Simulation summary

Within HSE06, cubic Mg₂Sc₆O (Fm3̄m) is found to have a Poisson's ratio (Hill average) of 0.213, a longitudinal speed of sound in a polycrystal of 6.554 km/s, a transverse speed of sound in a polycrystal of 3.955 km/s and an elastic Debye temperature of 472.2 K.

cubic BaSnS₃ (Pm3̄m) (at 12 GPa) was studied in PBEsol, where its Poisson's ratio (Hill average) equals 0.312, its longitudinal speed of sound in a polycrystal equals 5.800 km/s, its transverse speed of sound in a polycrystal equals 3.029 km/s and its elastic Debye temperature equals 360.3 K.

When KTaO3 (Pm-3m) is measured, the Poisson's ratio is 0.27 and the Debye temperature is 594 K (cubic perovskite, from elastic constants). KTaO3 (Pm-3m) was studied in HSE06, where its Poisson's ratio (Hill average) equals 0.235, its longitudinal speed of sound in a polycrystal equals 7.522 km/s, its transverse speed of sound in a polycrystal equals 4.429 km/s and its elastic Debye temperature equals 626.6 K.

cubic Si₃Sb₄ (P4̄3m) was studied in PBEsol, where its Poisson's ratio (Hill average) equals 0.290, its longitudinal speed of sound in a polycrystal equals 4.025 km/s, its transverse speed of sound in a polycrystal equals 2.188 km/s and its elastic Debye temperature equals 241.3 K.

cubic V₇Cu (Im3̄m) was studied in PBEsol, where its Poisson's ratio (Hill average) equals 0.370, its longitudinal speed of sound in a polycrystal equals 6.274 km/s, its transverse speed of sound in a polycrystal equals 2.848 km/s and its elastic Debye temperature equals 409.8 K.

Within r2SCAN, cubic Ba₂IrNiO₆ (Fm3̄m) (remark: doubtful: the cell isn't fully relaxed) is found to have a Poisson's ratio (Hill average) of 0.266, a longitudinal speed of sound in a polycrystal of 5.343 km/s, a transverse speed of sound in a polycrystal of 3.015 km/s and an elastic Debye temperature of 424.7 K.

Within HSE06, Cs2SiH6 (Fm-3m) is found to have a Poisson's ratio (Hill average) of 0.276, a longitudinal speed of sound in a polycrystal of 2.938 km/s, a transverse speed of sound in a polycrystal of 1.635 km/s and an elastic Debye temperature of 209.7 K.

Within PBEsol, ZrPdPb (F-43m) (on the lattice of TiPdPb) is found to have a Poisson's ratio (Hill average) of 0.337, a longitudinal speed of sound in a polycrystal of 4.823 km/s, a transverse speed of sound in a polycrystal of 2.389 km/s and an elastic Debye temperature of 293.4 K.

Within PBEsol, tetragonal RbAlS₂ (P4₂/m) is found to have a Poisson's ratio (Hill average) of 0.286, a longitudinal speed of sound in a polycrystal of 2.879 km/s, a transverse speed of sound in a polycrystal of 1.576 km/s and an elastic Debye temperature of 157.1 K.

cubic TaInF₃ (Pm3̄m) was studied in MACE-MPA-0 (machine-learned potential), where its Poisson's ratio (Hill average) equals 0.440.

Within PBEsol, orthorhombic CuCo (Pmma) is found to have a Poisson's ratio (Hill average) of 0.345, a longitudinal speed of sound in a polycrystal of 5.547 km/s, a transverse speed of sound in a polycrystal of 2.698 km/s and an elastic Debye temperature of 406.9 K.

cubic V₂CrFe (Fm3̄m) was studied in r2SCAN, where its Poisson's ratio (Hill average) equals 0.292, its longitudinal speed of sound in a polycrystal equals 7.445 km/s, its transverse speed of sound in a polycrystal equals 4.033 km/s and its elastic Debye temperature equals 589.2 K.

cubic Rb₂SeI₆ (Fm3̄m) was studied in HSEsol, where its Poisson's ratio (Hill average) equals 0.292, its longitudinal speed of sound in a polycrystal equals 2.115 km/s, its transverse speed of sound in a polycrystal equals 1.145 km/s and its elastic Debye temperature equals 111.4 K.

tetragonal CoPd₄Zn (P4/mmm) was studied in rVV10, where its Poisson's ratio (Hill average) equals 0.348, its longitudinal speed of sound in a polycrystal equals 4.689 km/s, its transverse speed of sound in a polycrystal equals 2.265 km/s and its elastic Debye temperature equals 309.6 K.

In the lab, LiH (Fm-3m) shows a Poisson's ratio of 0.106 (isotropic average of measured elastic constants), a longitudinal speed of sound of 10.05 km/s (polycrystal, 298 K, 7Li isotope, ultrasound), a transverse speed of sound of 6.7 km/s (polycrystal, 298 K, 7Li isotope, shock waves) and a Debye temperature of 1135 K (from elastic constants, from ultrasonic elastic constants). Within PBEsol+D3(BJ), NaCl-type LiH is found to have a Poisson's ratio (Hill average) of 0.068, a longitudinal speed of sound in a polycrystal of 11.15 km/s, a transverse speed of sound in a polycrystal of 7.593 km/s and an elastic Debye temperature of 1260 K.

Within WC, hexagonal TlCuSe (P6₃/mmc) is found to have a Poisson's ratio (Hill average) of 0.341, a longitudinal speed of sound in a polycrystal of 2.923 km/s, a transverse speed of sound in a polycrystal of 1.435 km/s and an elastic Debye temperature of 167.9 K.

L12 HfPt₃ was studied in rev-vdW-DF2, where its Poisson's ratio (Hill average) equals 0.293, its longitudinal speed of sound in a polycrystal equals 4.537 km/s, its transverse speed of sound in a polycrystal equals 2.456 km/s and its elastic Debye temperature equals 323.0 K.

cubic Cs₂CeI₆ (Fm3̄m) was studied in r2SCAN, where its Poisson's ratio (Hill average) equals 0.282, its longitudinal speed of sound in a polycrystal equals 1.875 km/s, its transverse speed of sound in a polycrystal equals 1.034 km/s and its elastic Debye temperature equals 94.11 K.

PtNi3Al4 (Im-3m) was studied in PBEsol, where its Poisson's ratio (Hill average) equals 0.341, its longitudinal speed of sound in a polycrystal equals 5.761 km/s, its transverse speed of sound in a polycrystal equals 2.829 km/s and its elastic Debye temperature equals 407.7 K.

TaRh3B (Pm-3m) (on the lattice of HfRh3B) was studied in PBEsol, where its Poisson's ratio (Hill average) equals 0.422.

cubic ZrOs₂Sn (Fm3̄m) was studied in LDA, where its Poisson's ratio (Hill average) equals 0.291, its longitudinal speed of sound in a polycrystal equals 5.242 km/s, its transverse speed of sound in a polycrystal equals 2.845 km/s and its elastic Debye temperature equals 371.0 K.

Within HSE06, CaPbY4O8 (F-43m) is found to have a Poisson's ratio (Hill average) of 0.346, a longitudinal speed of sound in a polycrystal of 5.712 km/s, a transverse speed of sound in a polycrystal of 2.774 km/s and an elastic Debye temperature of 366.3 K.

Experiment gives SrO (Fm-3m) a Poisson's ratio of 0.235 (isotropic average of measured elastic constants) and a longitudinal speed of sound of 5.674 km/s (300 K, Hill average of single-crystal elastic constants). zinc-blende SrO (F4̄3m) was studied in AM05 (remark: doubtful), where its Poisson's ratio (Hill average) equals 0.388 and its longitudinal speed of sound in a polycrystal equals 4.575 km/s.

MgTiIrAl (F-43m) was studied in LDA, where its Poisson's ratio (Hill average) equals 0.297, its longitudinal speed of sound in a polycrystal equals 5.736 km/s, its transverse speed of sound in a polycrystal equals 3.083 km/s and its elastic Debye temperature equals 420.8 K.